Calculated properties

DFT-r2SCAN predicts that calcium pyrotantalate (Ca<sub>2</sub>Ta<sub>2</sub>O<sub>7</sub>) (Cmcm) has a ΔE<sub>f</sub> of -3.3 eV/atom.
r2SCAN+rVV10 predicts that Sn3Se4 (R-3m) has a mean atomic volume of 27 Å³ per atom.
DFT-HSE06 gives ordered In<sub>0.125</sub>Ga<sub>0.875</sub>N (Cm) a calculated band gap E<sub>g</sub> of 2.7 eV.
DFT-HSE06 predicts that ZrMoO5 (C2/c) has a calculated smallest direct gap of 3.61 eV and a calculated band-gap energy (incl. SOC) of 3.57 eV.
DFT-r2SCAN predicts that a (110)-oriented surface of scandium nickel silicide (Sc<sub>2</sub>Ni<sub>3</sub>Si<sub>4</sub>) (Cmce) (no spin) has a surface energy σ of 1.8 J m-2.
PBEsol+DMFT at 600 K with a fixed double counting, paramagnetic gives YMn4Al8 (I4/mmm) a charge gap of the paramagnetic DMFT solution of 0.0 eV, a DMFT mass enhancement of 3.45, a Sommerfeld coefficient γ per formula unit from DMFT of 76.6 mJ/(mol K²), a largest equal-time local moment ⟨m_z²⟩^(1/2) from dynamical mean-field theory (DMFT) of 2.58 μB and a largest screened local moment along one axis from paramagnetic DMFT of 1.84 μB.
DFT-r2SCAN predicts that Zr<sub>5</sub>BN<sub>4</sub> (I4/m) has a ΔE<sub>f</sub> of -1.7 eV/atom.
r2SCANh gives potassium sodium tungsten oxide (KNa<sub>3</sub>WO<sub>5</sub>) (C2/m) a mean atomic volume of 15 Å³ per atom. In the lab, KNa3WO5 (C2/m) shows a volume of 15.13 Å³/atom (diffraction).
the RPA on the volume (on r2SCAN's orbitals) gives tantalum gallium boride (Ta<sub>5</sub>GaB<sub>2</sub>) (I4/mcm) a RPA atomic volume of 14.15 Å³ per atom.
r2SCAN+rVV10 predicts that Rb<sub>3</sub>TaTe<sub>3</sub>Se (R3m) has a net magnetic moment μ of 0.0 μB per atom.
DFT-r2SCAN gives intermetallic Pd<sub>2</sub>HfGa (P6<sub>3</sub>/mmc) a ρ<sub>calc</sub> of 11.42 g/cm3, an energy relative to competing phases of 16 meV atom⁻¹, a crystal binding energy relative to isolated atoms of 5.13 eV/atom and a density of states at the Fermi level of 0.54 per eV per atom.
r2SCAN+U gives LuCu6O8 (Fm-3m) a calculated band gap E<sub>g</sub> of 0.2 eV.